Calculated properties

Compound	Space group	System	Functional	Remark	Result	experiment
Sn4ZrPb2F16	C2/c	-	DFT-HSE06	-	calculated smallest direct gap 5.21 eV	-
KNa5H5F	Pmmn	-	r2SCAN+rVV10	-	crystallographic density D_x 1.67 g cm⁻³; E_coh 2.31 eV atom⁻¹	-
MnP-type ZrTe	Pnma	-	DFT-PBEsol	-	λ⟨ω²⟩ 85 meV²; Allen–Dynes logarithmic average frequency 14.3 meV	-
RhYGe	Pnma	-	DFT (LDA)	-	formation enthalpy -1.0 eV atom⁻¹	-
ReHf	Fd-3m	-	DFT-r2SCAN	-	formation enthalpy -0.1 eV atom⁻¹	-
BaLa2S4	I-42d	-	r2SCAN+rVV10	-	crystallographic density D_x 5.09 g cm⁻³; ΔE vs. competing phases -12 meV atom⁻¹; E_coh 5.81 eV atom⁻¹	BaLa2S4 (Th3P4 type, I-43d): density 5.09 g/cm³ (X-ray density)
Y2Ge2Te	R-3m	-	r2SCAN+rVV10	-	crystallographic density D_x 6.07 g cm⁻³; ΔE vs. competing phases 98 meV atom⁻¹; E_coh 4.91 eV atom⁻¹; DOS at the Fermi level 0.37 per eV per atom	-
Hg2AgAsI2	I-42d	-	r2SCAN+rVV10	-	highest hole effective mass in any crystal direction 1.20 mₑ; energy separation to the next band at the valence band maximum 0.61 eV; minimum energy separation to the next conduction band for states near the CBM 2.60 eV; smallest energy separation to the next band among states near the valence band maximum 0.53 eV; absolute CBM offset between spin channels 0.00 eV; abs(E_v↑ − E_v↓) 0.00 eV	-
InCd3Rb2As4	Cm	-	r2SCAN+rVV10	-	maximum directional plasma frequency ω_p,max 2.25 eV; plasma frequency spread Δω_p (max − min) 1.18 eV	-
Na2TeO3	Cm	-	DFT-r2SCAN	without LO-TO splitting	highest-frequency Γ mode without LO–TO splitting 675 cm^-1	-
ThBiTe	I4/mmm	-	DFT-PBEsol	-	intrinsic (phonon-limited) resistivity along the easy transport direction at 300 K 17.06 uOhm cm; resistivity anisotropy ρ_max/ρ_min 10.60; Ziman resistivity ρ_e-ph at T = 77 K 5.30 uOhm cm; temperature coefficient of the phonon-limited resistivity at 300 K 0.34 % per K; electron mean free time in the Drude model at 300 K 13.0 fs; PBEsol plasma energy 3.92 eV	-
CaNb2O6	P-3	-	HSE06, of the electrons alone, at long wavelengths	-	birefringence δ 0.353; index of refraction (n) 1.968	CaNb2O6 (Pbcn): refractive index 2.1 (along b, immersion in S-Se melts)
FeKSe2	C2/m	-	DFT-HSE06	-	calculated bandgap 2.0 eV	-
HgSrO2	R-3m	temperature: 300, bands: hse06, carriers: holes, doping: 19	strained cells' levels (r2SCAN, without spin-orbit coupling)	-	hole deformation potential 0.8 eV	-
Re2W3B4C3	P3m1	-	DFT-r2SCAN	-	calculated bandgap 0.0 eV	-
Cs2PbI2Cl2	I4/mmm	-	DFT-r2SCAN	-	electronic contribution to the dielectric constant from r2SCAN 3.49	-